Crystal & Symmetry & Method & Average volume per atom [Å³/atom] & experiment \\
\hline
NdCuO₃ & R3̄c & r2SCAN+U & 11 & - \\
TiMoN₂ & Pmmn & DFT-PBEsol & 9 & - \\
Na₃Li₃BeO₄ & P6₃mc & DFT (r2SCAN) & 10 & - \\
Ba₃MgTe₂S₃ & Imm2 & r2SCAN+rVV10 & 32 & - \\
calcium peroxide & I4/mmm & DFT (r2SCAN) & 12 & - \\
Bi₃RuO₇ & P1̄ & hybrid DFT (HSE06) & 15 & - \\
Al2SiO5 & C2/c & DFT (r2SCAN) & 9 & Al2SiO5 (P-1): volume = 9.14 Å³/atom (diffraction) \\
Cd₂PI & P4₁2₁2 & DFT (r2SCAN) & 34 & - \\
MgCdCl4 & P2/m & HSE06+D3 & 23 & - \\
o-zirconium(IV) nitride & - & hybrid DFT (HSE06) & 12 & Zr3N4 (I-43d): volume = 10.94 Å³/atom (diffraction) \\
HgSn₂As₂ & R3̄m & r2SCAN+rVV10 & 25 & - \\
Cu2SiSe2S & Cmc21 & DFT (r2SCAN) & 19 & - \\
CdGaSb₃ & Pna2₁ & r2SCANh & 33 & - \\
galena (PbS) & Fm-3m & r2SCAN+rVV10 & 26 & volume = 26.06 Å³/atom (250 K, diffraction) \\
W₂ReTc & Fm3̄m & DFT-PBEsol & 15 & - \\
Li₆Zn₂Ta₅Sb₅O₃₀ & P1 & DFT (r2SCAN) & 11 & - \\
ZrI2 & P63/mmc & DFT (r2SCAN) & 32 & ZrI2 (P21/m): volume = 31.61 Å³/atom (diffraction) \\
Ba₄O₃ & R3̄m & r2SCAN+rVV10 & 26 & - \\
PoS₂ & P3̄m1 & vdW-DF-cx & 26 & - \\
Sc₆ZrN₇ & C2/m & DFT (r2SCAN) & 11 & - \\
Li₆TeS₂ & P3̄m1 & HSE06+D3 & 16 & - \\
La₂MgS₃ & P3̄m1 & r2SCAN+rVV10 & 23 & - \\
Na₅LiB₆O₁₂ & C2 & DFT (r2SCAN) & 10 & - \\
ZnWN₂ & P6₃mc & hybrid DFT (HSE06) & 10 & - \\